Calculated properties

We ran DFT-LDA on chalcopyrite cadmium germanium arsenide and found that its volume per atom is 24.3 A^3/atom.
When orthorhombic BaPbSn2O6 in Pmm2 is calculated with PBE+D3(BJ), the ΔEf is -1.78 eV per atom.
We ran DFT (PBE) on rhombohedral ScInN2 in R-3m (uniaxial strain ε = -3% along [0001]) and found that its hole eff. mass (directional harmonic avg.) is 0.596 mₑ, its ΔE vs. the undeformed cell is 11.26 meV atom⁻¹ and its longitudinal stress in uniaxial tension (+) or compression (−) is -9.511 GPa.
When trigonal Pb3CGe2 in P3m1 is calculated with DFT (PBEsol), the bulk modulus K is 49 GPa.
We ran DFT (r2SCAN) on tetragonal Nb2RuCu in P4/mmm (uniaxial strain ε = -1% along [001]) and found that its electronic density of states near the Fermi level (within about 0.2 eV) is 0.741 states/eV per atom, its average vF is 3.144 10⁵ m/s, its ΔE vs. the undeformed cell is 0.521 meV atom⁻¹ and its longitudinal stress in uniaxial tension (+) or compression (−) is -0.844 GPa.
When cubic lithium barium fluoride in Pm-3m is calculated with SevenNet-0+D3(BJ) (machine-learned potential), the longitudinal acoustic velocity (polycrystalline average) is 4.806 km s⁻¹, the transverse acoustic velocity vT in polycrystalline form is 2.735 km s⁻¹ and the elastic Debye temperature θD is 385.1 K. In the lab, LiBaF3 (Pm-3m) shows a longitudinal speed of sound of 5.082 km/s (single crystal, 293 K, Hill average of single-crystal constants, ultrasonic pulse), a transverse speed of sound of 2.956 km/s (single crystal, 293 K, Hill average of single-crystal constants, ultrasonic pulse) and a Debye temperature of 417.9 K (cubic, 293 K, from elastic constants, from room-temperature elastic constants, Hill average, ultrasonic pulse).
When orthorhombic ZrSnO4 in Cmmm ((010) biaxial strain, ε = -2%) is calculated with MACE-MPA-0 (machine-learned potential), the lowest optical phonon frequency at Γ (imaginary shown as negative) is 99.86 cm^-1.
We ran EAM (force field) on rhombohedral FePtPdNi in R3m ((10-10) biaxial strain, ε = -1%) and found that its ΔE vs. the undeformed cell is 1.995 meV atom⁻¹ and its average in-plane normal stress (+ tensile, − compressive) is -2.470 GPa.
When trigonal Te in P3121 is calculated with DFT (PBE), the elastic tensor component C33 is 65.53 GPa, the elastic tensor component C44 is 30.39 GPa, the Hill-averaged Poisson ratio is 0.213, the longitudinal acoustic velocity (polycrystalline average) is 2.624 km s⁻¹, the transverse acoustic velocity vT in polycrystalline form is 1.584 km s⁻¹ and the elastic Debye temperature θD is 160.0 K. In the lab, it shows a C33 of 70.8 GPa (single crystal), a C44 of 30.9 GPa (at room temperature, on a single crystal), a Poisson's ratio of 0.33 (hexagonal), a longitudinal speed of sound of 2610 m/s, or 2.61 km/s (hexagonal, 293 K), a transverse speed of sound of 1.41 km/s (polycrystal, 98% dense, ultrasonic pulse-echo) and a Debye temperature of 153 K (trigonal).
When tetragonal In5AlN6 in P-4m2 ((001) biaxial strain, ε = +2.25%) is calculated with mBJ, the computed bandgap energy is 0.96 eV.
When a two-dimensional crystal of ZrSnSe2Te2 (strained -1.5% along both in-plane axes) is calculated with DFT (PBEsol), the ⟨dNN⟩ is 2.729 Å, the vertical height h between the lowest and highest atoms is 3.484 Å, the shortest Sn–neighbor distance in the first coordination shell is 2.740 Å and the longest Sn bond length in the first coordination shell is 2.943 Å.
We ran GFN1-xTB (tight binding) on trigonal AlB3N4 in P3m1 ((11-20) biaxial strain, ε = -2%) and found that its volume per atom is 7.0 A^3/atom.
When orthorhombic IrPtSi2 in Pmn21 is calculated with PET-OMat-S (machine-learned potential), the volume per atom is 14.9 A^3/atom.
When Al2PBr in R-3m (at 0.5 GPa) is calculated with PET-OMat-S (machine-learned potential), the volume per atom is 20.7 A^3/atom.
We ran DFT-LDA on monoclinic Cd4SeTe3 in C2/m and found that its electronic density of states near the Fermi level (within about 0.2 eV) is 0.412 states/eV per atom.
We ran PET-MAD-S 1.6 (machine-learned potential) on trigonal SnSi7C8 in P3m1 ((0001) biaxial strain, ε = -2.4%) and found that its ΔE vs. the undeformed cell is 21.06 meV atom⁻¹ and its average in-plane normal stress (+ tensile, − compressive) is -13.26 GPa.